Computed values

1. Ni7Pd [Fm-3m]: LAK density of states within about 0.2 eV of the Fermi energy 0.919 states/eV per atom, spin polarisation in the vicinity of the Fermi level -72.89 %, largest local spin magnetic moment μ_spin 0.933 Bohr magnetons
2. CoNiGe2Si2 [R-3m], +3.38% shear strain between [1-100] and [0001]: PW91 density of states within about 0.2 eV of the Fermi energy 0.255 states/eV per atom, E(ε) − E(0) 2.493 meV per atom, σ_shear 1.583 GPa
3. Ge4NbTi [Amm2], on the lattice of TiNbSi4: PBE density of states within about 0.2 eV of the Fermi energy 0.497 states/eV per atom
4. SnCuO2 [P4mm]: LDA density of states within about 0.2 eV of the Fermi energy 0.487 states/eV per atom, mean Fermi speed 3.032 10⁵ m/s
5. KOTeTi [Pmm2], -2% biaxial strain in the (010) plane: PBE density of states within about 0.2 eV of the Fermi energy 0.652 states/eV per atom, mean Fermi speed 1.941 10⁵ m/s, spin polarisation in the vicinity of the Fermi level 79.76 %, largest local spin magnetic moment μ_spin 0.924 Bohr magnetons, E(ε) − E(0) 5.070 meV per atom, average in-plane normal stress (+ tensile, − compressive) -1.470 GPa
6. AuGaZn [F-43m]: r²SCAN density of states within about 0.2 eV of the Fermi energy 0.321 states/eV per atom, mean Fermi speed 12.61 10⁵ m/s, Voigt–Reuss–Hill shear modulus 10.72 GPa, Hill-averaged Young's modulus 31.02 GPa, elastic stiffness c11 104.3 GPa, elastic stiffness c12 92.66 GPa
7. Ag2Si2Sr [I4/mmm], at 4 GPa: PBEsol density of states within about 0.2 eV of the Fermi energy 0.283 states/eV per atom
8. CGeSSn [R3m], at 8 GPa: PBE density of states within about 0.2 eV of the Fermi energy 0.212 states/eV per atom
9. CuIn2SnO6 [P-6m2], -0.5% biaxial strain in the (0001) plane: r²SCAN density of states within about 0.2 eV of the Fermi energy 0.091 states/eV per atom, spin polarisation in the vicinity of the Fermi level -53.04 %, largest local spin magnetic moment μ_spin 0.726 Bohr magnetons, E(ε) − E(0) 0.567 meV per atom, average in-plane normal stress (+ tensile, − compressive) -1.268 GPa
10. ordered PtGe0.4Si0.6 [P4/mmm]: PBEsol density of states within about 0.2 eV of the Fermi energy 0.388 states/eV per atom
11. AuSb2Sn2 [Aea2], +1% biaxial strain in the (001) plane: optB88-vdW (remark: doubtful) density of states within about 0.2 eV of the Fermi energy 0.485 states/eV per atom
12. CoHfNiSi2 [I-4m2], +3% uniaxial strain along [001]: LDA density of states within about 0.2 eV of the Fermi energy 0.751 states/eV per atom, largest local spin magnetic moment μ_spin 0.000 Bohr magnetons
13. NiCuAl [I4mm], -2% biaxial strain in the (100) plane: SCAN density of states within about 0.2 eV of the Fermi energy 0.443 states/eV per atom, mean Fermi speed 6.675 10⁵ m/s
14. tetragonal As2BaFe2 [I4/mmm], -1.5% biaxial strain in the (001) plane: PBE (remark: doubtful) density of states within about 0.2 eV of the Fermi energy 0.718 states/eV per atom, E(ε) − E(0) 3.549 meV per atom, average in-plane normal stress (+ tensile, − compressive) -1.781 GPa
15. O2Sb [Fm-3m]: PBEsol density of states within about 0.2 eV of the Fermi energy 0.488 states/eV per atom, mean Fermi speed 3.741 10⁵ m/s, total-energy difference E − E_C2/c 352.0 meV per atom
16. S6W2Zr [P3m1], -1% biaxial strain in the (0001) plane: PBE+D3(BJ) (remark: doubtful) density of states within about 0.2 eV of the Fermi energy 0.134 states/eV per atom
17. L12 AgPt3: PBEsol density of states within about 0.2 eV of the Fermi energy 0.874 states/eV per atom, Voigt–Reuss–Hill shear modulus 74.86 GPa, Hill-averaged Young's modulus 203.5 GPa, elastic stiffness c11 307.3 GPa, elastic stiffness c12 208.3 GPa, elastic stiffness c44 98.84 GPa
18. MnP-type AsCr, -2.4% biaxial strain in the (100) plane: RPBE density of states within about 0.2 eV of the Fermi energy 0.477 states/eV per atom, spin polarisation in the vicinity of the Fermi level -16.25 %, largest local spin magnetic moment μ_spin 2.324 Bohr magnetons; vs experiment: unstrained AsCr (orthorhombic MnP-type, Pnma): ordered moment 1.7 μB (powder, for Cr, neutron diffraction)
19. delta′-NNb [P63/mmc], +0.5% biaxial strain in the (0001) plane: PBEsol density of states within about 0.2 eV of the Fermi energy 0.209 states/eV per atom, mean Fermi speed 4.761 10⁵ m/s, E(ε) − E(0) 1.207 meV per atom, average in-plane normal stress (+ tensile, − compressive) 3.691 GPa
20. AuPb4 [Ccce], started as Ccce: MS2 density of states within about 0.2 eV of the Fermi energy 0.477 states/eV per atom
21. SiTi [Cmmm]: LDA density of states within about 0.2 eV of the Fermi energy 0.550 states/eV per atom
22. O4TaTi [Cmmm], at 15 GPa: PBEsol density of states within about 0.2 eV of the Fermi energy 0.564 states/eV per atom
23. CoNi3Si4 [R3], +2% uniaxial strain along [0001], other dimensions held: rev-vdW-DF2 density of states within about 0.2 eV of the Fermi energy 0.305 states/eV per atom
24. ordered MoS0.25Te1.75, ultrathin sheet: r²SCAN density of states within about 0.2 eV of the Fermi energy 0.245 states/eV per atom
25. COTl2 [P3m1], on the lattice of In2CO: LDA density of states within about 0.2 eV of the Fermi energy 0.195 states/eV per atom, mean Fermi speed 5.220 10⁵ m/s
26. ordered Ga0.75Al0.25 [I4/mmm], at 16 GPa: PBEsol density of states within about 0.2 eV of the Fermi energy 0.383 states/eV per atom
27. N2NbTi [P-6m2], +2% uniaxial strain along [0001]: LDA density of states within about 0.2 eV of the Fermi energy 0.436 states/eV per atom, mean Fermi speed 3.691 10⁵ m/s
28. AlAu2Li4Pb [R3m]: PBEsol density of states within about 0.2 eV of the Fermi energy 0.277 states/eV per atom
29. CSi4Sn3 [Pm], at 2 GPa: LDA (remark: doubtful: the k-mesh, or the interpolation on it, may be too coarse) density of states within about 0.2 eV of the Fermi energy 0.213 states/eV per atom
30. rock-salt LaSb [Fm-3m], +1% biaxial strain in the (001) plane: vdW-DF2 (remark: doubtful) density of states within about 0.2 eV of the Fermi energy 0.090 states/eV per atom
31. Ca3CdPbPt3 [R-3m]: PBE density of states within about 0.2 eV of the Fermi energy 0.455 states/eV per atom
32. L10 GaTi, +0.8% biaxial strain in the (001) plane: PBEsol density of states within about 0.2 eV of the Fermi energy 0.697 states/eV per atom, mean Fermi speed 4.236 10⁵ m/s, E(ε) − E(0) 1.299 meV per atom, average in-plane normal stress (+ tensile, − compressive) 1.670 GPa